SnLa2TiO6 (space group R-3) was studied in MACE-MPA-0 (machine-learned potential) (remark: without LO-TO splitting), where its top optical phonon equals 607 cm-1. Within GGA-PBE, AgCuGa (space group R3m) is found to have a density of 8.558 g/cm³, a mean distance to the nearest neighbour of 2.634 Å, a lattice constant a of 2.898 Å, a lattice constant c of 19.31 Å and a mean distance from the Ga site to its 12 nearest neighbours of 2.803 Å. Within SevenNet-l3i5+D3(BJ) (machine-learned potential), zinc-blende hafnium carbide (under uniaxial strain of +1.2% in the [111] direction) is found to have a lowest optical phonon at the zone centre (negative if imaginary) of 480.1 cm⁻¹. Sr2N (strontium subnitride) (space group R-3m, #166) (under uniaxial strain of +1.6% in the [0001] direction) was studied in GGA-PBEsol (remark: without LO-TO splitting), where its top optical phonon equals 358 cm-1. Hg2SeTe (space group P-4m2) (-3% uniaxial strain along [001]) was studied in GGA-PBE, where its volume equals 33 Å³/atom. rock-salt LiCl (space group Fm-3m) (+1.6% biaxial strain in the (110) plane) was studied in rSCAN, where its hole mass (harmonic mean over directions) equals 1.172 m_e, its energy relative to the unstrained cell equals 1.409 meV/atom and its mean in-plane stress, positive in tension equals 1.187 GPa. Within HSE06@PBE, perovskite lanthanum lutetium oxide (biaxial ε∥ = +1.6%, (010) plane) is found to have a computed smallest direct gap of 7.387 eV. In the lab, LaLuO3 (Pnma) shows an optical gap of 5.6 eV (at an unstated temperature, on a single crystal). Sc2Al3BN6 (space group Cm) was studied in SevenNet-0 (machine-learned potential), where its lowest optical phonon at the zone centre (negative if imaginary) equals -441.3 cm⁻¹.